compound & symmetry & method & result \\
\hline
A-type ytterbium oxide & - & the Hubbard-I limit (on PBEsol, with multiplets scaled to measurement) & f-ion valence in the Hubbard-I approximation 3; energy cost of promoting an electron from the occupied bands into the f states within Hubbard-I 4.1 eV \\
GdMgAg2 & Fm-3m & the Hubbard-I limit (on PBEsol, with multiplets scaled to measurement) & f-ion valence in the Hubbard-I approximation 3; energy cost of promoting an electron from the occupied bands into the f states within Hubbard-I 4.3 eV \\
cubic perovskite LiEuH₃ & - & the Hubbard-I limit (on PBEsol, with multiplets scaled to measurement) & f-ion valence in the Hubbard-I approximation 2 \\
barium europium oxide (Ba₂EuO₃) & R3̄m, #166 & the Hubbard-I limit (on PBEsol, with multiplets scaled to measurement) & f-ion valence in the Hubbard-I approximation 2 \\